{"formula": "Heusler Co2FeSi", "case": "point defect V_Fe^{0}", "xc": "DFT-r2SCAN", "change of the net moment by a vacancy [μB]": -7.59}
{"formula": "potassium trivanadate (KV3O8)", "sg": "P2_1/m, monoclinic", "xc": "DFT-HSE06", "computed band gap [eV]": 3.47, "experimental value": "band gap = 1.91 eV (powder, diffuse reflectance)"}
{"formula": "Er3PdGe3", "sg": "C2/m, monoclinic", "case": "spin polarization neglected", "xc": "DFT-r2SCAN", "formation energy [eV per atom]": -0.78}
{"formula": "Ba(C2H2O4)(C2O4)·2H2O", "sg": "C2/c, monoclinic", "xc": "DFT-r2SCAN", "density [g/cm³]": 2.69, "energy above competing phases [meV/atom]": 57, "cohesive energy [eV/atom]": 4.93}
{"formula": "C1b MnPtSn", "xc": "DFT-r2SCAN", "volume [Å³ per atom]": 20.0, "experimental value": "volume = 20.47 Å³/atom (diffraction)"}
{"formula": "rhombohedral LaOF", "sg": "R-3m", "xc": "DFT-HSE06", "computed band gap [eV]": 5.86}
{"formula": "T2-MgAl2C2", "xc": "DFT-r2SCAN", "computed least direct gap [eV]": 3.39}
{"formula": "(100)-oriented Hf4ZrMnSb2 surface", "sg": "I4/mcm, tetragonal", "xc": "DFT-r2SCAN", "adsorption energy of H by r2SCAN [eV]": -1.16, "adsorption energy of O by r2SCAN [eV]": -3.27, "adsorption energy of H less that of O by r2SCAN [eV]": 2.12}
{"formula": "(110)-oriented A15 Nb3Te surface", "xc": "BEEF-vdW, on RPBE's structures", "adsorption energy of H by BEEF-vdW [eV]": -0.80, "adsorption energy of OH by BEEF-vdW [eV]": -2.17, "adsorption energy of H less that of OH by BEEF-vdW [eV]": 1.36}
{"formula": "Bi3CoNb12O36", "sg": "P1", "case": "(100) surface", "xc": "DFT-r2SCAN", "remark": "perhaps lowered by a distortion", "surface energy [J/m²]": 0.71}
{"formula": "HfTi4N4", "sg": "C2/m", "case": "slab: large", "xc": "DFT-r2SCAN", "remark": "−2.82 eV and −4.31 eV on other faces", "adsorption energy of CO by r2SCAN [eV]": -3.442}
{"formula": "1T-chromium diselenide", "xc": "vdW-DF-cx", "volume [Å³ per atom]": 19.4}
{"formula": "(01-12)-oriented LuScO2 surface", "sg": "R-3m, rhombohedral", "xc": "r²SCAN+rVV10", "work function [eV]": 2.58}
{"formula": "(11-24)-oriented ZrTiTe3 surface", "sg": "P-31c, trigonal", "case": "slab: large", "xc": "RPBE", "adsorption energy of H by RPBE [eV]": 0.07}
{"formula": "Sc2MgIr3", "sg": "Cmmm, orthorhombic", "xc": "DFT-r2SCAN", "volume [Å³ per atom]": 15.9}
{"formula": "Ba3AgCr4(PO4)8", "sg": "P1, triclinic", "xc": "DFT-HSE06", "formation energy [eV per atom]": -2.31}